Calculated properties

At the PET-MAD-S 1.6 (machine-learned potential) level, PbSnF2I2 (P4mm) shows a minimum optical phonon frequency ω_min at the Γ point (imaginary modes negative) of -87.97 cm⁻¹.
According to HSE06@PBE, wurtzite CdTe (P63mc) has a theoretical E_gap of 1.5 eV. As measured, CdTe (P63mc) has a band gap of 1.47 eV (film, UV-Vis absorption).
According to PBE+D3(BJ), monoclinic ScTaSb2Cl2 (P2/m) (at 8 GPa) has a near-Fermi-level density of states (DOS, window half-width ≈ 0.2 eV) of 0.496 states/eV per atom.
At the GGA-PBE level, FeNiP (Pm) (-1% biaxial strain in the (010) plane) shows a volume of 11 Å³ per atom.
According to rigid-ion Morse (force field), GeSi3O8 (P321) (+2% biaxial strain in the (0001) plane, other dimensions held) (remark: doubtful) has an E(ε) − E(0) of 7.029 meV atom⁻¹ and a mean biaxial stress (tension positive) of 3.223 GPa.
At the GGA-PBE level, MnO (P42/mmc) (on the lattice of CuO) shows a magnetic moment per atom of 1.7 μ_B/atom.
According to r²SCAN, orthorhombic WSiC2 (Pmn21) (+1.5% equibiaxial strain in (010)) has a near-Fermi-level density of states (DOS, window half-width ≈ 0.2 eV) of 0.428 states/eV per atom.
At the WC level, rhombohedral ordered In0.5Al0.5N (R-3m) shows an E_form of -0.4 eV per atom.
At the PET-MAD-S 1.6 (machine-learned potential) level, In2Al3As5 (C2) (-1% biaxial strain in the (001) plane) shows a volume of 25 Å³ per atom.
At the vdW-DF-C09 level, Ti3NbCo12 (Cmmm) (at 10 GPa) shows a near-Fermi-level density of states (DOS, window half-width ≈ 0.4 eV) of 1.185 states/eV per atom.
At the DFT-LDA level, monoclinic ordered Nb0.5Ta0.5Ga3 (C2/m) shows a theoretical E_gap of 0.0 eV.
According to GGA-PBEsol, monoclinic chromium difluoride (CrF2) (P21/c) (+2.25% strain along the [100] axis, no transverse cell relaxation) has an effective mass of electrons of 2.53 m₀.